According to optB88-vdW, AgAu2Sn2 (P-3m1, No. 164) (on the lattice of Pd2AgSn2) (remark: doubtful) has an electronic DOS in a window of about ±0.2 eV centered on the Fermi energy of 0.334 states/eV per atom. As measured, Rb (bcc, Im-3m) has a shear modulus of 0.91 GPa, a Young's modulus of 2.35 GPa (298 K) and a Poisson's ratio of 0.3 (298 K). According to DFT-PBEsol, rubidium (I4/mmm, No. 139) has an electronic DOS in a window of about ±0.2 eV centered on the Fermi energy of 0.890 states/eV per atom, a Fermi velocity averaged over the Fermi surface of 7.334 10⁵ m/s, a VRH shear modulus G of 0.96 GPa, a VRH Young's modulus of 2.61 GPa, a total energy with respect to the body-centered cubic phase of -0.22 meV atom⁻¹ and a Poisson's ratio (Voigt–Reuss–Hill average) of 0.355. At the DFT-HSE06 level, C2Hf3N2Zr (Cmmm, No. 65) shows an electronic DOS in a window of about ±0.2 eV centered on the Fermi energy of 0.206 states/eV per atom. At the SOGGA level, TiAlO3 (R-3) shows an electronic DOS in a window of about ±0.2 eV centered on the Fermi energy of 0.384 states/eV per atom, a spin polarisation near the Fermi level of 97.07 % and a maximum site-projected spin moment of 0.825 μ_B. According to MN15-L, Al2Mo (Cmmm, No. 65) (on the lattice of TaAl2) has an electronic DOS in a window of about ±0.2 eV centered on the Fermi energy of 0.740 states/eV per atom. According to MS1, CaF2-type platinum dialuminide (+2.4% uniaxial strain along [111]) has an electronic DOS in a window of about ±0.2 eV centered on the Fermi energy of 0.387 states/eV per atom, a Fermi velocity averaged over the Fermi surface of 10.05 10⁵ m/s, a ΔE vs. the undeformed cell of 4.343 meV atom⁻¹ and a uniaxial stress σ (positive in tension) of 3.175 GPa. According to DFT-r2SCAN, PtSi4TiZr2 (Pm, No. 6) (remark: doubtful: the average over energy may be far from the value at the Fermi level itself, and can even change the other way) has an electronic DOS in a window of about ±0.2 eV centered on the Fermi energy of 0.374 states/eV per atom. According to DFT-PBEsol, Ge3NiPd2Ti3 (Amm2, No. 38) has an electronic DOS in a window of about ±0.2 eV centered on the Fermi energy of 0.557 states/eV per atom. According to optB88-vdW, Sc2PdAl6 (P-3m1) has an electronic DOS in a window of about ±0.2 eV centered on the Fermi energy of 0.496 states/eV per atom. At the DFT (LDA) level, AgAu2Sb2Sn (P-4m2, No. 115) shows an electronic DOS in a window of about ±0.2 eV centered on the Fermi energy of 0.300 states/eV per atom. According to DFT-HSE06, IrRu (P4/nmm, No. 129) has an electronic DOS in a window of about ±0.2 eV centered on the Fermi energy of 0.714 states/eV per atom and a Fermi velocity averaged over the Fermi surface of 7.807 10⁵ m/s. At the LAK level, CNb2Zn (P6_3/mmc, No. 194) shows an electronic DOS in a window of about ±0.2 eV centered on the Fermi energy of 0.312 states/eV per atom. At the DFT (LDA) level, CuGaTa4 (I422, No. 97) shows an electronic DOS in a window of about ±0.2 eV centered on the Fermi energy of 0.690 states/eV per atom. Experiment gives AlCo2Ta (Fm-3m) an ordered moment of 0.75 μB (for Co). At the DFT-PBEsol level, L21 AlCo2Ta shows an electronic DOS in a window of about ±0.2 eV centered on the Fermi energy of 0.435 states/eV per atom, a Fermi velocity averaged over the Fermi surface of 2.928 10⁵ m/s, a spin polarisation near the Fermi level of 17.19 % and a maximum site-projected spin moment of 0.994 μ_B. At the WC level, PdPtTi6 (Pm-3, No. 200) shows an electronic DOS in a window of about ±0.2 eV centered on the Fermi energy of 1.308 states/eV per atom. At the WC level, AuGaNi2 (P4/mmm, No. 123) (remark: doubtful: the average over energy may be far from the value at the Fermi level itself, and can even change the other way) shows an electronic DOS in a window of about ±0.2 eV centered on the Fermi energy of 0.474 states/eV per atom and a Fermi velocity averaged over the Fermi surface of 2.196 10⁵ m/s.